Calculated properties

triclinic Si2Te3S [P1, No. 1] by r2SCAN+D3(BJ) -> G_VRH 6.19 GPa, polycrystalline Young's modulus (Hill) 15.95 GPa, Poisson's ratio νH in the Hill approximation 0.288
triclinic ScAu3O6 [P-1, No. 2] by PBEsol -> G_VRH 38.49 GPa, polycrystalline Young's modulus (Hill) 103.9 GPa, Poisson's ratio νH in the Hill approximation 0.350
monoclinic Na2Li2NpO5 [Cm, No. 8] by r2SCAN -> G_VRH 38.38 GPa, polycrystalline Young's modulus (Hill) 96.26 GPa, highest Γ-point phonon frequency of the simulation cell 687.3 cm^-1, largest atomic spin magnetic moment 0.960 μ_B, alloy formation enthalpy from the I4/m parent compounds Na4NpO5 and Li4NpO5 26.24 meV/atom, Poisson's ratio νH in the Hill approximation 0.254
trigonal MgHgTe2 [P3m1, No. 156] by PET-MAD-S 1.6 (machine-learned potential) -> G_VRH 13.89 GPa, polycrystalline Young's modulus (Hill) 37.09 GPa, single-crystal elastic constant C11 57.78 GPa, single-crystal elastic constant C12 30.99 GPa, single-crystal elastic constant C13 23.41 GPa, single-crystal elastic constant C33 65.75 GPa
orthorhombic Fe2CoNi [Pmmm, No. 47] by MACE-MPA-0 (machine-learned potential) -> G_VRH 50.44 GPa, polycrystalline Young's modulus (Hill) 135.8 GPa, Poisson's ratio νH in the Hill approximation 0.346, longitudinal wave speed cL in a polycrystal 5.082 km/s, vt (polycrystal) 2.466 km/s, elastic Debye temperature θD 365.7 K
In2Cu2Hf2SeS5 [Pm] by PET-OMat-S (machine-learned potential) -> G_VRH 19.83 GPa, polycrystalline Young's modulus (Hill) 50.61 GPa, highest Γ-point phonon frequency of the simulation cell 317.6 cm^-1, alloy formation enthalpy from the P21/m parent compounds InCuHfSe3 and InCuHfS3 7.696 meV/atom, Poisson's ratio νH in the Hill approximation 0.276, longitudinal wave speed cL in a polycrystal 3.330 km/s
orthorhombic CoPd2Pt2Ni4 [Imm2, No. 44] by EAM (force field) -> G_VRH 55.76 GPa, polycrystalline Young's modulus (Hill) 152.9 GPa, highest Γ-point phonon frequency of the simulation cell 243.4 cm^-1, alloy formation enthalpy from the I4/mmm parent compounds CoPt4Ni4 and CoPd4Ni4 20.71 meV/atom, Poisson's ratio νH in the Hill approximation 0.371, longitudinal wave speed cL in a polycrystal 4.549 km/s
trigonal Fe2Co3Pd [P3m1, No. 156] by PET-OMat-S (machine-learned potential) -> G_VRH 56.79 GPa, polycrystalline Young's modulus (Hill) 144.6 GPa, single-crystal elastic constant C11 198.7 GPa, single-crystal elastic constant C12 89.37 GPa, single-crystal elastic constant C13 41.41 GPa, single-crystal elastic constant C33 216.4 GPa
Ba2P [Fd-3m] by PBEsol -> G_VRH 7.00 GPa, polycrystalline Young's modulus (Hill) 18.19 GPa, single-crystal elastic constant C11 21.44 GPa, single-crystal elastic constant C12 11.85 GPa, single-crystal elastic constant C44 9.03 GPa, Poisson's ratio νH in the Hill approximation 0.298
orthorhombic LaZn2GaAl [Imm2, No. 44] by PET-MAD-S 1.6 (machine-learned potential) -> G_VRH 42.71 GPa, polycrystalline Young's modulus (Hill) 108.0 GPa, Poisson's ratio νH in the Hill approximation 0.264, longitudinal wave speed cL in a polycrystal 4.608 km/s, vt (polycrystal) 2.609 km/s, elastic Debye temperature θD 321.5 K
Ir2Al8Ge [C2/m] by MACE-MPA-0 (machine-learned potential) -> G_VRH 70.41 GPa, polycrystalline Young's modulus (Hill) 182.2 GPa, Poisson's ratio νH in the Hill approximation 0.294
monoclinic In4NP2As [Cm, No. 8] by PBEsol -> G_VRH 30.35 GPa, polycrystalline Young's modulus (Hill) 79.87 GPa, Poisson's ratio νH in the Hill approximation 0.316, empirical Vickers hardness estimate 4.584 GPa, longitudinal wave speed cL in a polycrystal 4.541 km/s, vt (polycrystal) 2.357 km/s
monoclinic InSb3Se6 [P21/m, No. 11] by PBEsol -> G_VRH 17.70 GPa, polycrystalline Young's modulus (Hill) 43.02 GPa, Poisson's ratio νH in the Hill approximation 0.215, longitudinal wave speed cL in a polycrystal 2.874 km/s, vt (polycrystal) 1.732 km/s
fluorite-type BaF2 by PET-MAD-S 1.6 (machine-learned potential) -> G_VRH 28.36 GPa, polycrystalline Young's modulus (Hill) 73.67 GPa, single-crystal elastic constant C11 95.36 GPa, single-crystal elastic constant C12 43.87 GPa, single-crystal elastic constant C44 30.25 GPa, Poisson's ratio νH in the Hill approximation 0.299; vs observed: shear modulus 25.2 GPa (295 K, Hill average of single-crystal elastic constants), Young's modulus 65.8 GPa, C11 91.99 GPa (single crystal, 298 K), C12 40 GPa, C44 24.9 GPa (fluorite, single crystal), Poisson's ratio 0.31 (fluorite)
orthorhombic Fe6PdNi5 [Cmmm, No. 65] by MACE-MPA-0 (machine-learned potential) -> G_VRH 78.15 GPa, polycrystalline Young's modulus (Hill) 204.0 GPa, Poisson's ratio νH in the Hill approximation 0.305, longitudinal wave speed cL in a polycrystal 5.696 km/s, vt (polycrystal) 3.015 km/s, elastic Debye temperature θD 440.3 K
Ga3AlN2P2 [R3m] by PET-OMat-S (machine-learned potential) -> G_VRH 56.89 GPa, polycrystalline Young's modulus (Hill) 143.2 GPa, single-crystal elastic constant C11 168.6 GPa, single-crystal elastic constant C12 51.06 GPa, single-crystal elastic constant C13 58.33 GPa, single-crystal elastic constant C33 227.8 GPa
Sc3CuO [Cmcm] by MACE-MPA-0 (machine-learned potential) -> G_VRH 38.41 GPa, polycrystalline Young's modulus (Hill) 102.0 GPa, Poisson's ratio νH in the Hill approximation 0.327, longitudinal wave speed cL in a polycrystal 5.837 km/s, vt (polycrystal) 2.958 km/s, elastic Debye temperature θD 390.0 K
tetragonal K2NiCl5 [I4mm, No. 107] by SevenNet-l3i5+D3(BJ) (machine-learned potential) -> G_VRH 6.47 GPa, polycrystalline Young's modulus (Hill) 17.28 GPa, single-crystal elastic constant C11 25.70 GPa, single-crystal elastic constant C12 11.16 GPa, single-crystal elastic constant C13 14.50 GPa, single-crystal elastic constant C33 25.80 GPa
chalcopyrite CuAlSe2 [I-42d] by HSE06 -> G_VRH 30.13 GPa, polycrystalline Young's modulus (Hill) 79.18 GPa, single-crystal elastic constant C11 97.45 GPa, single-crystal elastic constant C12 58.25 GPa, single-crystal elastic constant C13 58.32 GPa, single-crystal elastic constant C33 93.91 GPa
tetragonal GeS2 [P42/nmc, No. 137] by MACE-MPA-0+D3(BJ) (machine-learned potential) -> G_VRH 9.60 GPa, polycrystalline Young's modulus (Hill) 24.43 GPa, single-crystal elastic constant C11 105.8 GPa, single-crystal elastic constant C12 3.75 GPa, single-crystal elastic constant C13 3.34 GPa, single-crystal elastic constant C33 9.53 GPa; vs observed: GeS2 (amorphous): shear modulus 8.9 GPa, Young's modulus 20 GPa
orthorhombic Zr2TiV6Mn3 [Immm, No. 71] by MACE-MPA-0 (machine-learned potential) -> G_VRH 40.37 GPa, polycrystalline Young's modulus (Hill) 111.6 GPa, alloy formation enthalpy from the Immm parent compounds TiV2Mn and ZrV2Mn 0.751 meV/atom, Poisson's ratio νH in the Hill approximation 0.382, longitudinal wave speed cL in a polycrystal 5.575 km/s, vt (polycrystal) 2.437 km/s
Cu2ZnBr4 [I-42m] by MACE-MPA-0 (machine-learned potential) -> G_VRH 10.55 GPa, polycrystalline Young's modulus (Hill) 26.64 GPa, single-crystal elastic constant C11 30.36 GPa, single-crystal elastic constant C12 11.49 GPa, single-crystal elastic constant C13 14.78 GPa, single-crystal elastic constant C33 25.48 GPa
Na2MnBr2Cl2 [Pmm2] by r2SCAN -> G_VRH 11.66 GPa, polycrystalline Young's modulus (Hill) 28.94 GPa, largest atomic spin magnetic moment 4.597 μ_B, Poisson's ratio νH in the Hill approximation 0.241, longitudinal wave speed cL in a polycrystal 3.387 km/s, vt (polycrystal) 1.978 km/s
BaInGa2Ge [C2] by MACE-MPA-0 (machine-learned potential) (remark: doubtful: it relaxed to a cell whose proportions differ from the given one's by over 8%) -> G_VRH 14.19 GPa, polycrystalline Young's modulus (Hill) 38.18 GPa, Poisson's ratio νH in the Hill approximation 0.346, longitudinal wave speed cL in a polycrystal 3.161 km/s, vt (polycrystal) 1.535 km/s, elastic Debye temperature θD 174.2 K
rhombohedral Ag2Cu3 [R-3m, No. 166] by PET-OMat-S (machine-learned potential) -> G_VRH 31.04 GPa, polycrystalline Young's modulus (Hill) 85.38 GPa, single-crystal elastic constant C11 170.5 GPa, single-crystal elastic constant C12 95.20 GPa, single-crystal elastic constant C13 80.35 GPa, single-crystal elastic constant C33 173.7 GPa
orthorhombic Cd2HgS2Se [Imm2, No. 44] by PET-MAD-S 1.6 (machine-learned potential) -> G_VRH 13.87 GPa, polycrystalline Young's modulus (Hill) 38.37 GPa, Poisson's ratio νH in the Hill approximation 0.383, longitudinal wave speed cL in a polycrystal 3.529 km/s, vt (polycrystal) 1.536 km/s, elastic Debye temperature θD 172.7 K
tetragonal FePd2Au [P4/mmm, No. 123] by PET-OMat-S (machine-learned potential) -> G_VRH 44.14 GPa, polycrystalline Young's modulus (Hill) 119.9 GPa, single-crystal elastic constant C11 200.6 GPa, single-crystal elastic constant C12 90.42 GPa, single-crystal elastic constant C13 127.9 GPa, single-crystal elastic constant C33 181.3 GPa
γ′-GaSe [R-3m] by HSE06+D3(BJ) -> G_VRH 23.24 GPa, polycrystalline Young's modulus (Hill) 57.70 GPa, Poisson's ratio νH in the Hill approximation 0.242
monoclinic LaYCu2S2Te2 [Pc, No. 7] by HSE06 -> G_VRH 30.51 GPa, polycrystalline Young's modulus (Hill) 79.09 GPa, alloy formation enthalpy from the P21/c parent compounds YCuSTe and LaCuSTe 7.336 meV/atom, Poisson's ratio νH in the Hill approximation 0.296, longitudinal wave speed cL in a polycrystal 4.131 km/s, vt (polycrystal) 2.224 km/s
monoclinic Al2Ti2GeO9 [C2/m, No. 12] by PBEsol -> G_VRH 71.05 GPa, polycrystalline Young's modulus (Hill) 184.5 GPa, Poisson's ratio νH in the Hill approximation 0.299
orthorhombic Hf2ZrPd4Si4 [Immm, No. 71] by PBEsol -> G_VRH 95.09 GPa, polycrystalline Young's modulus (Hill) 243.1 GPa, Poisson's ratio νH in the Hill approximation 0.279, longitudinal wave speed cL in a polycrystal 5.712 km/s, vt (polycrystal) 3.165 km/s, elastic Debye temperature θD 419.3 K
wurtz-stannite Ag2CdSiS4 by MACE-MPA-0 (machine-learned potential) -> G_VRH 15.36 GPa, polycrystalline Young's modulus (Hill) 41.96 GPa, Poisson's ratio νH in the Hill approximation 0.366